Volume, by material and method

Na2S2O3 (P21/c)
- calculated, DFT-r2SCAN: 15.54 Å³/atom
- measured: 15.81 Å³/atom (diffraction)

C6H6 (Pbca)
- calculated, r²SCAN+D3(BJ): 9.261 Å³/atom
- calculated, HSE06+D3(BJ): 9.52 Å³/atom
- calculated, r²SCAN+rVV10: 9.22 Å³/atom
- calculated, rVV10: 9.308 Å³/atom
- measured: 10.30 Å³/atom (150 K, diffraction)

Na3TaF8 (C2/c)
- calculated, PET-OMat-S+D3(BJ) (machine-learned potential): 12.48 Å³/atom
- calculated, DFT-PBEsol: 12.35 Å³/atom
- calculated, DFT (LDA): 11.52 Å³/atom
- calculated, DFT-r2SCAN: 12.08 Å³/atom
- measured: 12.28 Å³/atom (153 K, diffraction)
- measured: 12.42 Å³/atom (diffraction)

Dy2Co3Si5 (C2/c)
- calculated, DFT-r2SCAN: 14.55 Å³/atom
- calculated, DFT-PBE: 14.79 Å³/atom
- measured: 14.69 Å³/atom (diffraction)